Sr₂PdS₃ (Immm, #71) was studied in DFT-LDA, where its average DOS within approximately ±0.2 eV of the Fermi level equals 0.428 states/eV per atom.

L12 TaCo₃ (Pm-3m, #221) ([001] axis strained by +2%, remaining dimensions unchanged) was studied in r²SCAN, where its resistivity–mean free path product in the basal plane equals 11.11 10⁻¹⁶ Ω m², its product of resistivity and electron mean free path along the c direction equals 10.82 10⁻¹⁶ Ω m², its strain energy equals 6.015 meV/atom and its uniaxial stress σ (positive in tension) equals 8.115 GPa.

In experiments on Cu (Fm-3m), the bulk modulus is 137.8 GPa. Within r²SCAN, Cu (Fm-3m) is found to have a bulk elastic modulus of 163 GPa.

Within GGA-PBEsol, NaPF6 (Fm-3m) (+4.5% biaxial strain in the (001) plane) is found to have a lowest optical phonon frequency at Γ (imaginary shown as negative) of 25.00 1/cm.

zinc-blende beryllium sulphide was studied in r²SCAN, where its average electron effective mass equals 0.36 m₀.

AlB2-type vanadium diboride was studied in r²SCAN, where its lowest optical phonon frequency at Γ (imaginary shown as negative) equals 476.6 1/cm.

Within GGA-PBEsol, HfTaC (R3m, #160) is found to have a volumetric mass density of 13.98 g/cm^3, an avg. NN distance r_NN of 2.192 Å, an a-axis lattice constant of 3.175 Å, a c-axis lattice parameter of 15.16 Å and a ⟨d⟩ from the Ta site to its 3 NNs of 2.164 Å.

In the lab, ZnO (phase not stated) at ambient pressure shows an electron mass of 0.24 m_e (single crystal, bare mass, above LO phonon frequency, Faraday effect). Within WC, B1 zinc(II) oxide (under 3 GPa) is found to have an average electron effective mass of 0.19 m₀.

In the lab, GaP (zinc-blende, F-43m) at ambient pressure shows a band gap of 2.3 eV (indirect). Within MS2, GaP (gallium(III) phosphide) (under 4 GPa) is found to have a theoretical E_gap of 1.86 eV.

Measurements on H2CdO2 (Cm) find a volume of 9.85 Å³/atom (diffraction). H2CdO2 (P-3m1) was studied in PBEsol+D3, where its cell volume per atom equals 9.2 A^3/atom.

CaC2-type yttrium dicarbide ([001] axis strained uniaxially by -3%) was studied in PET-OMat-S (machine-learned potential) (remark: without LO-TO splitting), where its highest-frequency Γ mode without LO–TO splitting equals 1694 1/cm.

When TaP (tetragonal, I41md) is measured, the density is 11.15 g/cm³ (theoretical density). Within GGA-PBEsol, TaP (tantalum phosphide) (P-6m2, #187) is found to have a volumetric mass density of 11.36 g/cm^3, an avg. NN distance r_NN of 2.519 Å, an a-axis lattice constant of 3.284 Å, a c-axis lattice parameter of 3.318 Å and a ⟨d⟩ from the Ta site to its 6 NNs of 2.519 Å.

Within GGA-PBE, NiCuAl (I4mm, #107) is found to have an average DOS within approximately ±0.2 eV of the Fermi level of 0.449 states/eV per atom and a ⟨v_F⟩ of 6.552 10⁵ m/s.

Within PET-MAD-S 1.6 (machine-learned potential), antifluorite Li2S (Fm-3m) (-1.5% biaxial strain in the (110) plane) is found to have a lowest optical phonon frequency at Γ (imaginary shown as negative) of 335.4 1/cm.

hexagonal lanthanum(III) chloride (P6₃/m, #176) was studied in GGA-PBE, where its Hill shear modulus equals 15.95 GPa, its VRH Young's modulus equals 40.97 GPa, its C11 equals 43.35 GPa, its C12 equals 17.31 GPa and its C13 equals 28.06 GPa.

rock-salt strontium selenide ((001) plane strained biaxially by -1.2%) was studied in optB88-vdW, where its strain energy equals 3.487 meV/atom and its half-trace of the in-plane stress tensor (compression negative) equals -1.506 GPa.